First-principles data

CsSnCl3 [Pnma] was studied in r2SCAN+rVV10, where its heat of formation equals -1.70 eV per atom.
Within r2SCAN, OsAsP [No. 31] is found to have a K_0 of 200 GPa.
Y3Pt [No. 62] was studied in r2SCAN, where its max. atomic moment equals 0.06 Bohr magnetons, its magnetization equals 0.06 T, its absolute DOS spin polarization at E_F equals 15 % and its energetic preference for ferromagnetism over the lowest-lying alternative ordering equals 8.1 meV per magnetic atom.
Within HSE06, LiTa5O13 [No. 26] is found to have a calculated band-gap energy of 3.93 eV.
Sc2TiO5 [No. 62] was studied in HSE06, where its heat of formation equals -3.50 eV per atom.
Within r2SCAN, the (0001) surface of Mn3Co12Ir17B [P3m1] is found to have a surface energy of 1.84 J/m².
Ga4Nb3O14 [No. 2] was studied in HSE06, where its calculated band-gap energy equals 1.99 eV.
PbSn3Te4 [No. 221] was studied in r2SCAN+rVV10, where its ρ_calc equals 6.88 g/cm3, its signed distance to the hull of all other phases (positive above) equals 5 meV atom⁻¹ and its crystal binding energy relative to isolated atoms equals 3.27 eV per atom.
the (010) Bi2Mg16Cd7Te23 surface [No. 1] was studied in r2SCAN, where its surface energy equals 0.33 J/m².
Within RPBE, the (110) FeAlCrO4 surface [No. 74] is found to have a RPBE molecular adsorption energy of CO2 of -0.11 eV.
Pt14CuGe [No. 12] (no spin) was studied in r2SCAN, where its heat of formation equals -0.08 eV per atom.
Within r2SCAN, Cs2ZnHf5N8 [No. 10] is found to have a V/N of 14.2 Å3/atom.
Li2MgZr2N4 [No. 166] was studied in r2SCAN, where its heat of formation equals -1.44 eV per atom.
Within r2SCAN+rVV10, hexagonal Gd2O3 is found to have a V/N of 14.0 Å3/atom. In experiments on Gd2O3 (Ia-3), the volume is 15.70 Å³/atom (diffraction).
GdAgHg4Cd6Te6Se6 [No. 1] was studied in r2SCAN+rVV10, where its V/N equals 31.7 Å3/atom.
InP4O11 [No. 2] was studied in HSE06, where its calculated E_g (direct) equals 3.32 eV and its calculated band gap including spin-orbit coupling equals 3.33 eV.
MnHfO3 [No. 148] was studied in r2SCAN+U+rVV10, where its K_0 equals 165 GPa.
Within r2SCAN+U+rVV10, SrV2F12 [No. 4] is found to have a shear modulus of 5 GPa and a modulus of elasticity of 13 GPa.
W3Ni4Pt2 [No. 12] was studied in r2SCAN, where its heat of formation equals -0.15 eV per atom.
Within HSE06+D3, AlOI [No. 29] is found to have a V/N of 21.9 Å3/atom.
Bi2Se [No. 164] was studied in r2SCAN+rVV10, where its shear modulus equals 19 GPa and its modulus of elasticity equals 48 GPa.
Na2SeO4 [No. 70] was studied in G0W0 from r2SCAN, where its one-shot GW band gap equals 7.44 eV.
the (110) CoGe2O6 surface [No. 136] (on: anion) was studied in r2SCAN+U, where its adsorption energy of atomic hydrogen on a surface anion equals -2.61 eV.
CaYNi4 [No. 216] was studied in r2SCAN, where its K_0 equals 115 GPa.
The (010) surface of Li4BiTa2SbO12 [Pc] was studied in r2SCAN+rVV10 (remark: a learned potential puts a cut that couldn't be used 0.31 J/m² lower), where its ionisation potential from a semi-local functional equals 7.99 eV and its electron affinity (semilocal DFT) equals 6.18 eV.
GaC2H6TeBr [No. 1] was studied in DD-r2SCANH with spin-orbit coupling, where its minimum direct energy gap less the fundamental gap with the dielectric-dependent hybrid DD-r²SCANH equals 0.24 eV.
Within HSE06, Ca2CuAlO4 [P4/mmm] is found to have a calculated band-gap energy of 3.10 eV.
zinc blende MgSe was studied in the study of doping limits (r2SCAN, against HSE06's band edges), where its p-type Fermi level limit above E_v equals 0.38 eV, its n-type pinning energy below the CBM equals -0.75 eV and its larger of the doping-limit offsets E_C − E_lim(n) and E_lim(p) − E_V equals 0.38 eV.
Within r2SCAN, In34GaBi33O [No. 1] is found to have a magnetization M of 0.00 Bohr magnetons per atom.
Within r2SCAN, the (001) Nb2Ga2GeSi surface [No. 38] is found to have a surface energy of 1.45 J/m².
Ti3Au4N2 [No. 164] was studied in PBEsol, where its V/N equals 13.7 Å3/atom.
Ce5Si4 [No. 191] was studied in r2SCAN, where its V/N equals 24.7 Å3/atom.